- MoTi (#65), uniaxial strain ε = +3% along [001]: MACE-MPA-0 (machine-learned potential) V/N 16.1 A^3/atom
- Ge2N2O (#9), uniaxial strain ε = +0.5% along [010]: CHGNet 0.3.0 (machine-learned potential) V/N 13.7 A^3/atom; vs observed: unstrained Ge2N2O (Cmc21): volume 13.68 Å³/atom (diffraction)
- ordered Hf0.75Zr0.25O2 (#38), uniaxial strain ε = +0.5% along [001]: DFT-PBE maximum distance from O to its first-shell neighbors 2.077 Å, strain averaged over the two transverse directions -0.047 %
- Co4AlSiO8 (F-43m), +2.4% uniaxial strain along [111]: PET-OMat-S (machine-learned potential) strain energy per atom 3.644 meV per atom, applied uniaxial stress (σ > 0 for tension) 5.068 GPa
- ordered Mg0.5Zn0.5O (#156): DFT (LDA) electron effective mass m* 0.24 m_0
- ordered Ga0.375Al0.625N (#6): SevenNet-0 (machine-learned potential) V/N 11.0 A^3/atom
- FeSe4Ta, ultrathin sheet, uniaxially strained by +3.6% along a shortest lattice vector: DFT-PBE lattice parameter a 3.547 Å, b 5.609 Å, mean NN distance 2.459 Å, vertical height h between the lowest and highest atoms 3.327 Å, shortest bond length from Fe to its first coordination sphere 2.423 Å, maximum distance from Fe to its first-shell neighbors 2.467 Å
- NbO8TaY2 (#5): DFT-PBEsol calculated band gap 3.65 eV
- MgSn2TeO6 (Fm-3m), on the lattice of MgPb2TeO6: TPSS directionally averaged hole effective mass (harmonic mean) 0.556 m_0
- CsH6KO6Pb (#146): SevenNet-0 (machine-learned potential) arithmetic mean of the Voigt and Reuss shear moduli 7.49 GPa, Hill Young's modulus E_H 20.36 GPa, elastic stiffness constant C11 34.19 GPa, elastic stiffness constant C12 14.52 GPa, elastic stiffness constant C13 21.95 GPa, elastic stiffness constant C33 34.66 GPa
- GeSi2V5 (#140): DFT-PBE total magnetic moment per atom 0.00 μ_B/atom
- SSeZr, ultrathin sheet: RPBE calculated lowest direct band-gap energy E_dir 1.317 eV
- Fe5Mn8Ni3 (#123): DFT-PBE calculated E_CBM − E_VBM over the mesh k-points only (may exceed the true E_g, taken as 0 if below 0.1 eV) 0.00 eV
- cristobalite-type AsBO4: DFT-PBEsol lattice parameter a 4.523 Å, lattice constant c 6.809 Å, mass per unit volume 3.569 g/cc, mean NN distance 1.513 Å, shortest bond length from B to its first coordination sphere 1.473 Å, maximum distance from B to its first-shell neighbors 1.473 Å; vs observed: a = 4.466, c = 6.814 Å (diffraction), density 3.64 g/cm³ (tetragonal, 298 K)
- Al2O3 (#148), -3% biaxial strain parallel to (0001): DFT-PBE lattice parameter a 4.704 Å, lattice constant c 13.74 Å, mass per unit volume 3.858 g/cc, mean NN distance 1.832 Å, shortest bond length from O to its first coordination sphere 1.813 Å, maximum distance from O to its first-shell neighbors 1.996 Å; vs observed: unstrained Al2O3 (phase not stated): density 3.98 g/cm³ (single crystal, whisker)
- Ga8Se5S3 (P3m1): PBE+D3(BJ) calculated band gap 1.02 eV
- Hg4InSr2Tl (#166): DFT-PBEsol near-Fermi-level density of states (DOS, window half-width ≈ 0.2 eV) 0.479 states/eV per atom
- ISSb (#62), under +3% shear between [010] and [100]: PET-OMAD-S+D3(BJ) (machine-learned potential) strain energy per atom 1.511 meV per atom, shear stress 0.624 GPa
- Co5Ru3 (#25), +3% biaxial strain in (010), no Poisson relaxation: DFT-PBE near-Fermi-level density of states (DOS, window half-width ≈ 0.2 eV) 1.628 states/eV per atom
- C2WZr (#187), -1% biaxial strain parallel to (0001): DFT-PBEsol lowest optical phonon frequency at Γ (imaginary shown as negative) 145.1 cm-1
- O2SnZn (#129): SCAN calculated lowest direct band-gap energy E_dir 1.248 eV
- MgO2Sn (#74), ordered, space group Imm2: DFT-PBE V/N 17.9 A^3/atom
- TaTi (#65), uniaxial strain ε = +2.4% along [100]: DFT-PBEsol near-Fermi-level density of states (DOS, window half-width ≈ 0.2 eV) 1.856 states/eV per atom, average v_F 3.432 10⁵ m/s
- MoSe4Sn (#187), +0.75% biaxial strain parallel to (0001): DFT (LDA) calculated band gap 0.00 eV